Computed values

## double perovskite Ba2O6SbY (space group Fm-3m)
r²SCAN results
theoretical energy gap: 4.76 eV

## AgV2F7 (space group P-1)
HSE results
theoretical energy gap: 2.48 eV

## hexagonal CuO2Rh (space group P63/mmc)
r²SCAN+U results
theoretical energy gap: 1.17 eV
experimental value: CuO2Rh (R-3m): optical gap 1.9 eV (roughly, at an unstated temperature, by diffuse reflectance, on a powder)

## KCuHfTe3 (space group Cmcm)
r²SCAN+rVV10 results
theoretical energy gap: 0.00 eV

## tetragonal silver tungsten sulfide (space group I-42m)
HSE results
theoretical energy gap: 2.20 eV

## TaW2MoTcO15 (space group P-1)
HSE results
theoretical energy gap: 2.69 eV

## orthorhombic CoIr (space group Pmma)
r²SCAN results
theoretical energy gap: 0.00 eV

## vysotskite (PdS) (space group P42/m)
HSE results
theoretical energy gap: 0.85 eV
experimental value: band gap 1.6 eV

## Zr5Ag2Sb (space group I4/mcm)
r²SCAN+rVV10 results
theoretical energy gap: 0.00 eV

## tetragonal Ca8Li16O32Si7 (space group I-42m)
HSE results
theoretical energy gap: 5.23 eV

## orthorhombic SSeV (space group Imma)
GGA-PBEsol results
theoretical energy gap: 0.00 eV

## trigonal Ga3Ge2O14SbSr3 (space group P321)
DD-r²SCANH with spin-orbit coupling results
theoretical energy gap: 6.70 eV